Calculated properties

Q: What does PBEsol give for orthorhombic ordered Sn$_{0.125}$Si$_{0.375}$Ge$_{0.5}$ (Pmm2)?
A: The lattice constant a is 4.007 Å, the lattice constant b is 8.027 Å, the lattice constant c is 5.678 Å, the density is 4.487 g/cm³ and the mean distance to the nearest neighbour is 2.423 Å.

As measured, unstrained CrNaSe2 (R-3m) has a saturation moment per atom of 0.75 μB (single crystal, in a saturating field, 2 K, SQUID magnetometry).
Q: What does PBEsol+U give for rhombohedral CrNaSe$_{2}$ (R$\bar{3}$m) (+1.5% [1$\bar{1}$00] uniaxial strain)?
A: The net moment is 0.75 μB per atom.

Task: estimate the r2SCAN result for cubic TiSnPb$_{2}$S$_{6}$ (Fm$\bar{3}$m) (remark: doubtful: it includes the strain energy of another functional's geometry).
Answer: energy relative to the Pmm2 structure 201.7 meV/atom

Q: What does PBE give for Ba3Sn2O7 (I4/mmm)?
A: The volume is 15.9 Å³ per atom.

Task: estimate the RPBE result for trigonal TaSi$_{3}$C$_{4}$ (P3m1).
Answer: calculated band gap 0.00 eV

Task: estimate the MACE-MPA-0 (machine-learned potential) result for ZnCd3Te4 (P-43m) (-3.6% uniaxial strain along [110]).
Answer: lowest optical phonon at the zone centre (negative if imaginary) 30.88 cm⁻¹

Task: estimate the SevenNet-l3i5 (machine-learned potential) result for CSi11 (P3m1).
Answer: shear modulus (Hill average) 46.53 GPa, Young's modulus (Hill average) 119.8 GPa, elastic constant C11 145.0 GPa, elastic constant C12 57.82 GPa, elastic constant C13 62.30 GPa and elastic constant C33 200.3 GPa

Q: What does PBE give for orthorhombic CdAg$_{2}$ (Immm) ((001) biaxial strain, ε$_{∥}$ = +2.4%, ε$_{⊥}$ = 0) (remark: doubtful)?
A: The energy relative to the unstrained cell is 10.10 meV/atom.

Task: estimate the PBE+D3(BJ) result for trigonal Zr$_{3}$S$_{5}$Se (P3m1).
Answer: calculated smallest direct gap 1.003 eV

Q: What does Stillinger-Weber (force field) give for Zn3S2Se (P3m1)?
A: The volume is 20.9 Å³ per atom.

Q: What does LDA give for rhombohedral ScSbSe$_{2}$Te (R3m) (remark: without LO-TO splitting)?
A: The top optical phonon is 254 cm⁻¹.

Experimentally, unstrained SiC (R3m) has a volume of 10.33 Å³/atom (diffraction).
Q: What does Tersoff (force field) give for hexagonal silicon carbide (P6$_{3}$mc) (under biaxial strain of +0.5% in the (0001) plane)?
A: The volume is 10.4 Å³ per atom.

Task: estimate the r2SCAN result for tetragonal ordered Ba$_{0.5}$Ca$_{0.5}$Hf$_{0.5}$Zr$_{0.5}$O$_{3}$ (I$\bar{4}$) (under biaxial strain of -1% in the (100) plane).
Answer: volume 13.6 Å³ per atom

Q: What does PBE give for cubic perovskite lanthanum scandate?
A: The energy of formation is -3.31 eV per atom.

Task: estimate the PBEsol result for orthorhombic NiMo$_{5}$ (Cmmm) (at 7.5 gigapascals).
Answer: volume 14.2 Å³ per atom

Q: What does HSE06@PBE give for a two-dimensional crystal of Sb$_{2}$Te$_{2}$Se (ε$_{biax}$ = +1% in plane)?
A: The calculated band gap is 1.23 eV.

Q: What does PET-OMat-S (machine-learned potential) give for tetragonal MgTe$_{3}$ (P$\bar{4}$2$_{1}$m)?
A: The lowest optical phonon at the zone centre (negative if imaginary) is 30.85 cm⁻¹.

Q: What does PBE give for trigonal ordered Si$_{0.5}$Sn$_{0.5}$ (P3m1) (under biaxial strain of +1% in the (11$\bar{2}$0) plane)?
A: The volume is 28.4 Å³ per atom.

Q: What does PBE give for tetragonal La$_{2}$MgO$_{4}$ (I4/mmm) (+0.8% [110] uniaxial strain)?
A: The mean electron mass is 0.57 electron masses.

In the lab, unstrained Na3PaF8 (I4/mmm) shows a volume of 13.79 Å³/atom (diffraction).
Task: estimate the SevenNet-l3i5 (machine-learned potential) result for tetragonal sodium octafluoroprotactinate(V) (I4/mmm) (+1.2% [001] uniaxial strain).
Answer: volume 14.1 Å³ per atom

Q: What does PBE+U give for orthorhombic CrCu$_{2}$OF$_{4}$ (Cmcm)?
A: The largest spin moment on one atom is 3.000 μB.

Q: What does LAK give for hexagonal CoRu$_{2}$Mo (P$\bar{6}$m2)?
A: The net moment is 0.59 μB per atom.

Task: estimate the PBEsol result for a two-dimensional crystal of ordered Hf$_{0.4}$Zr$_{0.2}$Ti$_{0.4}$S$_{2}$ (uniaxial strain of -0.5% in the sheet plane, transverse to the shortest primitive vector).
Answer: transverse strain in the plane 0.099 %

Task: estimate the PBE result for gamma-brass Zn$_{8}$Cu$_{5}$ (under biaxial strain of -0.5% in the (001) plane).
Answer: energy relative to the unstrained cell 0.476 meV/atom and mean in-plane stress, positive in tension -1.004 GPa